| formula | symmetry | system | experimental value | theory | remark | result |
|---|---|---|---|---|---|---|
| ZrS2 | C2/m | - | ZrS2 (P-3m1): static permittivity 34.5 (in the basal plane, infrared reflectivity) | PBEsol | doubtful | εs 42.9 |
| strontium dialuminate (SrAl4O7) | C2/c | +2% (001) biaxial strain | unstrained SrAl4O7 (C2/c): volume 13.03 Å³/atom (diffraction) | SCAN+rVV10 | - | mean atomic volume 13.3 A^3/atom |
| Y2Pt2Cu | Immm | - | - | PBEsol | - | lowest zone-centre optic mode frequency (negative when imaginary) 74.77 cm^-1; dimensionless electron–phonon coupling λel-ph 0.269; electronic mean free path at room temperature 8.176 nm |
| Ag3H2F | Immm | under an applied pressure of 1.5 GPa | - | HSE06 | without LO-TO splitting | maximum zone-center phonon frequency (no LO-TO splitting) 868 cm^-1 |
| ZrGeO4 | Cmmm | -0.75% biaxial strain in the (010) plane | - | MACE-MPA-0 (machine-learned potential) | - | total energy per atom referenced to zero strain 2.343 meV atom⁻¹; avg. in-plane stress (+ = tension) -4.416 GPa |
| germanium(IV) sulfide (GeS2) | Fdd2 | uniaxial strain ∥ [010]: +1.6% | - | PBEsol | - | calculated minimum direct band gap 2.409 eV |
| CuTaO3 | R-3c | - | - | N12 | - | G_Hill 76.53 GPa; polycrystalline Young's modulus (Hill) 206.8 GPa; C11 365.8 GPa; C12 184.8 GPa; C13 174.4 GPa |
| Sb2Se2Te | R3m | uniaxial strain ∥ [0001]: -0.5% | unstrained Sb2Se2Te (R3m): volume 28.79 Å³/atom (diffraction) | rev-vdW-DF2 | - | mean atomic volume 28.9 A^3/atom |
| SrMo2Si2C | P4/mmm | - | - | PET-OMAD-S (machine-learned potential) | - | K0 141 GPa |
| MgGa5 | P-62m | - | - | r2SCAN | - | formation energy per atom 0.06 eV per atom |
| CdZn2S2Se | C222 | - | - | HSE06 | - | lowest zone-centre optic mode frequency (negative when imaginary) 33.33 cm^-1 |
| Zn3In2O6 | R3m | - | Zn3In2O6 (lamellar, wurtzite-type ZnO slabs interspersed with InO3 lamella, R-3m): band gap 2.6 eV | HSE06 | - | calculated band gap 2.23 eV |
| delafossite silver indium oxide | - | uniaxial strain ∥ [1-100]: +1.2% | unstrained AgInO2 (3-layer polytype, R-3m): highest zone-centre phonon 614 cm⁻¹ (powder, Raman) | PBEsol | without LO-TO splitting | maximum zone-center phonon frequency (no LO-TO splitting) 599 cm^-1 |
| TiTa2W3 | P4/mmm | - | - | PBEsol | - | K0 240 GPa |
| CrNi5 | Cmmm | - | - | HSEsol | doubtful: the cell isn't fully relaxed | electronic density of states near the Fermi level (within about 0.2 eV) 0.359 states/eV per atom; electron spin polarization in an energy window around EF -9.31 %; maximum atom-resolved spin moment 3.223 μ_B |
| Ru2AlP | P4/mmm | - | - | SCAN | - | formation energy per atom -0.66 eV per atom |
| CuGa3P2S2 | P-4m2 | - | - | PET-OMat-S (machine-learned potential) | - | G_Hill 41.41 GPa; polycrystalline Young's modulus (Hill) 104.7 GPa; C11 141.7 GPa; C12 27.57 GPa; C13 55.13 GPa; C33 108.3 GPa |
| BaSrZnTeO6 | Cm | - | - | SevenNet-0 (machine-learned potential) | - | mean atomic volume 13.6 A^3/atom |
| Ca6SeTe3S2 | C2 | - | - | HSE06 | - | ρ 3.754 g/cm³; ⟨dNN⟩ 2.946 angstrom; lattice parameter along the a axis 7.473 angstrom; unit-cell edge length b 12.95 angstrom; c lattice constant 7.465 angstrom; conventional unit cell angle β 110.1 deg |
| HfNb2Si6 | C222 | - | - | PBEsol | - | electronic density of states near the Fermi level (within about 0.2 eV) 0.228 states/eV per atom; G_Hill 137.7 GPa; polycrystalline Young's modulus (Hill) 326.7 GPa; Poisson's ratio νH in the Hill approximation 0.186; isotropic aggregate VP 7.334 km s⁻¹; isotropic aggregate VS 4.553 km s⁻¹ |
| BaInAlGe2 | P3m1 | - | - | PET-OMat-S (machine-learned potential) | without LO-TO splitting | maximum zone-center phonon frequency (no LO-TO splitting) 217 cm^-1 |
| Hg3ZnSTe3 | R3m | - | - | PBEsol | - | mean atomic volume 30.4 A^3/atom |
| zinc silicate (Zn2SiO4) | I-42m | under an applied pressure of 3 GPa | Zn2SiO4 (R-3) at ambient pressure: volume 12.52 Å³/atom (diffraction) | TM | - | mean atomic volume 12.0 A^3/atom |
| Ga4InN5 | Immm | - | - | PBE0 | - | K0 233 GPa |
| cobalt monoboride (CoB) | Pnma | +0.8% (001) biaxial strain | - | HLE17 | - | electronic density of states near the Fermi level (within about 0.2 eV) 0.218 states/eV per atom |
| Pt3SeS3Te2 | P3m1 | -1.2% (0001) biaxial strain | - | HSE06+D3(BJ) | - | calculated band gap 0.00 eV |
| B2 WMo | - | - | - | PBEsol | - | formation energy per atom -0.01 eV per atom |
| MoAl | Cmcm | - | - | mBEEF | - | mean atomic volume 14.9 A^3/atom |
| Ta3NbRh4 | I4/mmm | - | - | r2SCAN+rVV10 | - | electronic density of states near the Fermi level (within about 0.2 eV) 0.748 states/eV per atom |
| InAl3N2As2 | Cm | - | - | r2SCAN | - | formation energy per atom -0.46 eV per atom |
| LuScIn2 | P4/mmm | - | - | r2SCAN | - | calculated band gap 0.00 eV |
| MgCuAgSiSe4 | I-4 | - | - | HISS | - | K0 59 GPa |